{"compound": "InGaN2", "space_group": "Cm", "method": "HSE06@PBE", "theoretical E_g^dir [eV]": 1.317, "experimental value": "In0.5Ga0.5N (alloy, wurtzite, P63mc): band gap 1.75 eV (film, 295 K, optical absorption)"}
{"compound": "WMoSe4", "space_group": "P-3m1", "method": "vdW-DF", "theoretical E_g^dir [eV]": 1.319, "experimental value": "WMoSe4 (alloy, P63/mmc): smallest direct gap 1.6 eV (80 K, reflectance)"}
{"compound": "GeHf2N4", "space_group": "Pm", "method": "HSE06@PBE", "theoretical E_g^dir [eV]": 2.469}
{"compound": "Pb2SnTiO6 (lead tin titanium oxide)", "space_group": "Imm2", "method": "B3LYP", "theoretical E_g^dir [eV]": 4.439}
{"compound": "ordered Sn1.5Si1.5N4", "space_group": "C2", "method": "HSE06@PBE", "theoretical E_g^dir [eV]": 2.763}
{"compound": "ordered Ga0.5Al0.5As", "space_group": "P3m1", "method": "GW (G₀W₀@PBEsol)", "theoretical E_g^dir [eV]": 1.263}
{"compound": "cubic BaTiO3", "system": "+3% biaxial strain in the (001) plane", "method": "HSE03", "theoretical E_g^dir [eV]": 2.812, "experimental value": "unstrained BaTiO3 (Pm-3m): band gap 3.41 eV (thermal gap from high-temperature equilibrium conductivity (above 600 C), conductivity minimum vs PO2)"}
{"compound": "ordered CoGe0.5Si0.5", "space_group": "P21", "method": "PBE0", "remark": "doubtful: the step to a band edge, which was taken from another method's bands, may not hold here", "theoretical E_g^dir [eV]": 0.792}
{"compound": "ZnSn3O4 (zinc tin oxide)", "space_group": "P4mm", "method": "rev-vdW-DF2", "theoretical E_g^dir [eV]": 1.690}
{"compound": "MgZnSSe", "space_group": "P3m1", "method": "r2SCAN", "theoretical E_g^dir [eV]": 2.174}
{"compound": "ordered In0.75Ga0.25Te", "system": "2D sheet, +3% biaxial strain in its plane", "method": "HSE06", "theoretical E_g^dir [eV]": 1.486}
{"compound": "HfSn3S3Se5", "space_group": "Pm", "system": "-2.25% biaxial strain in the (001) plane, other dimensions held", "method": "r2SCAN0", "remark": "doubtful: the step to a band edge, which was taken from another method's bands, may not hold here", "theoretical E_g^dir [eV]": 1.620}
{"compound": "ZrNF", "space_group": "F-43m", "system": "+1% uniaxial strain along [001], other dimensions held", "method": "HSE06@PBE", "theoretical E_g^dir [eV]": 5.415}
{"compound": "SnSe2", "system": "sheet", "method": "HSE06@PBE", "theoretical E_g^dir [eV]": 1.742}
{"compound": "Cs2GeI6", "space_group": "Fm-3m", "system": "on the lattice of Cs2SnI6", "method": "HSE06", "theoretical E_g^dir [eV]": 0.343}
{"compound": "AlPN2", "system": "2D sheet, -0.8% biaxial strain in its plane", "method": "r2SCAN", "theoretical E_g^dir [eV]": 2.745}